Simulation summary

Compound  Symmetry  Method  Result  lab value
monoclinic Li4Ca3Si2N6  C2/m  DFT-HSE06  calculated minimum direct band gap 3.60 eV  -
tetragonal ordered Mg0.5Hg0.5Te  I-42d  HSE06+D3  calculated minimum direct band gap 1.77 eV; calculated Eg (with SOC) 1.48 eV; calculated density 6.07 g/cc; energy above the convex hull of competing phases 45 meV per atom  -
Pb2HgO2F2  C2/m  HSE06+D3  calculated minimum direct band gap 3.93 eV; calculated Eg (with SOC) 3.54 eV; calculated density 8.78 g/cc; energy above the convex hull of competing phases 43 meV per atom  -
orthorhombic YAsTe  Pnma  DFT-HSE06  calculated minimum direct band gap 0.60 eV; calculated Eg (with SOC) 0.53 eV  -
orthorhombic Cs2O2 (cesium peroxide)  Immm  DFT-HSE06  calculated minimum direct band gap 3.28 eV; calculated Eg (with SOC) 3.22 eV  -
tetragonal SrBe2N2  I4/mcm  DFT-HSE06  calculated minimum direct band gap 3.19 eV; calculated Eg (with SOC) 3.06 eV  -
tetragonal Li2CaSiO4 (lithium calcium silicate)  I-42m  DFT-HSE06  calculated minimum direct band gap 7.79 eV  -
monoclinic Hg2Mo2TeO9  P21/c  DFT-HSE06  calculated minimum direct band gap 2.77 eV  -
K2MnO3  Cmcm  DFT-HSE06  calculated minimum direct band gap 2.88 eV  -
GeSi2O6  C2/c  DFT-HSE06  calculated minimum direct band gap 6.76 eV; calculated Eg (with SOC) 6.68 eV; calculated density 2.79 g/cc; energy above the convex hull of competing phases 21 meV per atom  -
rock-salt strontium oxide  -  DFT-HSE06  calculated minimum direct band gap 4.87 eV; calculated Eg (with SOC) 4.77 eV  smallest direct gap = 5.79 eV (at X, at an unstated temperature, by optical measurements, on a single crystal), band gap = 5.8 eV
alpha-alumina  R-3c  DFT-HSE06  calculated minimum direct band gap 8.10 eV  band gap = 8.7 eV (α, single crystal)
triclinic Sr3Ga4O9  P-1  DFT-HSE06  calculated minimum direct band gap 4.73 eV; calculated Eg (with SOC) 4.68 eV; calculated density 4.67 g/cc; energy above the convex hull of competing phases -15 meV per atom  -
Sr4Sn4O11  P1  DFT-HSE06  calculated minimum direct band gap 2.20 eV  -
cubic lead zirconate  -  r2SCANh  calculated minimum direct band gap 3.52 eV; calculated density 8.05 g/cc; energy above the convex hull of competing phases 100 meV per atom  density = 7.9826 g/cm³ (cubic perovskite, 520 K, X-ray density from lattice constant)
monoclinic NpTi2O6  C2/m  DFT-HSE06  calculated minimum direct band gap 3.44 eV; calculated density 6.43 g/cc; energy above the convex hull of competing phases -11 meV per atom  -